First-principles data

rSCAN predicts that NbAu2 (P6/mmm) (at 3 GPa) has an average volume per atom of 17.0 Å³/atom. In experiments on NbAu2 (P6/mmm) at ambient pressure, the volume is 16.69 Å³/atom (diffraction).
DFT-PBEsol gives LaTaO4 (P-4m2, no. 115) an average volume per atom of 12.3 Å³/atom. When LaTaO4 (Cmc21) is measured, the volume is 13.63 Å³/atom (diffraction).
DFT-r2SCAN gives Pd8Pb3Si (P-6m2, no. 187) an average volume per atom of 17.3 Å³/atom.
SevenNet-l3i5 (machine-learned potential) predicts that HfSi3O8 (C2, no. 5) has an average volume per atom of 18.4 Å³/atom.
MACE-MPA-0 (machine-learned potential) gives PtCo11 (Pmm2, no. 25) (under an applied pressure of 10 GPa) an average volume per atom of 10.9 Å³/atom.
DFT-PBE predicts that ScGaZnO4 (R3m, no. 160) (uniaxial [11-20] strain of -3%) has an average volume per atom of 11.6 Å³/atom.
PET-OMAD-S (machine-learned potential) gives MgCdZn2O4 (Pm) (+2.4% uniaxial strain along [010]) an average volume per atom of 12.9 Å³/atom.
DFT-PBEsol predicts that SrTiO3 (P4mm, no. 99) has an average volume per atom of 11.8 Å³/atom. Experimentally, SrTiO3 (Pm-3m) has a volume of 11.91 Å³/atom (diffraction).
DFT-PBEsol gives Pb4SeTe3 (R3m) an average volume per atom of 41.6 Å³/atom.
PBE+rVV10L predicts that WSeTe (P3m1, no. 156) (-3.6% biaxial strain parallel to (0001)) has an average volume per atom of 21.8 Å³/atom.
DFT-PBEsol predicts that AuCoO2 (R-3m, no. 166) has an average volume per atom of 10.8 Å³/atom.
MACE-MPA-0 (machine-learned potential) gives Mo (Im-3m, no. 229) an average volume per atom of 15.6 Å³/atom. Experiment gives Mo (Im-3m) a volume of 15.57 Å³/atom (diffraction).
PET-OMat-S (machine-learned potential) predicts that D022 TiAl3 (I4/mmm, no. 139) has an average volume per atom of 15.8 Å³/atom.
PBE+U predicts that CsTlVO3 (Cmcm, no. 63) has an average volume per atom of 20.9 Å³/atom.
PET-MAD-S 1.6 (machine-learned potential) gives orthorhombic InS (remark: doubtful: it relaxed to a cell whose proportions differ from the given one's by over 8%) an average volume per atom of 24.7 Å³/atom. As measured, it has a volume of 23.29 Å³/atom (diffraction).
DFT-PBE predicts that TaNbMo2C2 (P3m1) has an average volume per atom of 13.4 Å³/atom.
PET-OMat-S (machine-learned potential) predicts that GaAl2B2N5 (R3m, no. 160) has an average volume per atom of 9.0 Å³/atom.
r2SCAN+rVV10 gives antifluorite Mg2Ge (Fm-3m, no. 225) (under an applied pressure of 1 GPa) an average volume per atom of 20.9 Å³/atom.
DFT-PBE predicts that ordered Mg0.5Cd0.25Zn0.25Se (Pm, no. 6) (uniaxial [100] strain of -1%) has an average volume per atom of 26.6 Å³/atom.
SevenNet-l3i5+D3(BJ) (machine-learned potential) predicts that GaBiO4 (P3_121, no. 152) has an average volume per atom of 15.1 Å³/atom.
DFT (LDA) predicts that WMoO4 (Cm) (at 1.5 GPa) has an average volume per atom of 10.6 Å³/atom.
WC predicts that Cs2AgSbI6 (P4/mmm, no. 123) (under an applied pressure of 6 GPa) has an average volume per atom of 35.0 Å³/atom.
DFT-PBEsol gives La2FeAlO6 (P4/mmm, no. 123) an average volume per atom of 10.9 Å³/atom.
PET-OMAD-S+D3(BJ) (machine-learned potential) gives BeBr2 (Ibam, no. 72) an average volume per atom of 24.4 Å³/atom. Experimentally, it has a volume of 26.77 Å³/atom (diffraction).